First-principles data

PBEsol gives In2ScGa2AlN6 (Cm, #8) (uniaxially strained by +0.5% along [001]) a harmonic average of the effective mass of holes over crystal directions of 1.158 m₀, an E_strained − E_unstrained of 0.174 meV atom⁻¹ and a stress along the uniaxial loading direction (positive for tension) of 0.908 GPa.
PBEsol predicts that AgCoO2 (R-3m) (remark: without LO-TO splitting) has a highest phonon wavenumber at q = 0 (without LO–TO splitting) of 625 cm-1.
PET-OMat-S (machine-learned potential) gives InGaPAs (R3m, #160) (+0.5% biaxial strain parallel to (0001)) an E_strained − E_unstrained of 0.532 meV atom⁻¹ and a mean biaxial stress (tension positive) of 0.665 GPa.
PBE gives rock-salt ScN (Fm-3m) (-3% biaxial strain in the (001) plane) a density of states within about 0.2 eV of the Fermi energy of 0.029 states/eV per atom, an E_strained − E_unstrained of 31.72 meV atom⁻¹ and a mean biaxial stress (tension positive) of -15.87 GPa.
PBEsol gives KNdTe2 (R-3m, #166) an a of 4.545 angstrom, a c lattice constant of 24.25 angstrom, a mass per unit volume of 5.037 g/cm^3 and a mean nearest-neighbour (NN) spacing of 3.230 angstrom. In the lab, KNdTe2 (R-3m) shows a = 4.578, c = 24.439 Å (diffraction).
PBE gives LaNiAg (P-62m, #189) a volume of 21.2 Å³ per atom.
mBJ gives NaOH (Pbcm, #57) (-0.75% biaxial strain parallel to (010)) an average electron effective mass of 0.59 m₀.
PBEsol gives EuPt3 (Fm-3m, #225) an avg. Fermi velocity vF of 1.829 10⁵ m/s and a largest single-site spin moment (m_max) of 6.292 μ_B.
PBEsol predicts that Ti4CoNi3Si4 (Pm, #6) (remark: doubtful: it includes the strain energy of another functional's geometry) has a formation enthalpy of -0.89 eV atom⁻¹.
rVV10 predicts that Pb2ScTaO6 (Pmm2, #25) has an average electron effective mass of 0.33 m₀.
LDA gives Ti (Im-3m, #229) a volume of 15.9 Å³ per atom. Measurements on Ti (Im-3m) find a volume of 17.68 Å³/atom (298 K, diffraction).
LDA predicts that GaBS2 (P-6m2, #187) (-1.2% biaxial strain parallel to (0001)) has a volume of 16.2 Å³ per atom.
PBE predicts that MnFe2Co (P-6m2, #187) (remark: doubtful) has an a of 2.478 angstrom, a c lattice constant of 7.966 angstrom, a mass per unit volume of 8.843 g/cm^3 and a mean nearest-neighbour (NN) spacing of 2.439 angstrom.
HSE06 gives a 2D form of ScInS3 a calculated electronic band gap of 2.10 eV.
PBE predicts that TaW3Si8 (Pmmm, #47) (+2% biaxial strain parallel to (001)) has a largest W–ligand distance in the first coordination shell of 2.679 angstrom and an εzz (z normal to the (001) plane) of -0.701 %.
PBEsol gives LuSe (P6_3/mmc, #194) a formation enthalpy of -1.59 eV atom⁻¹.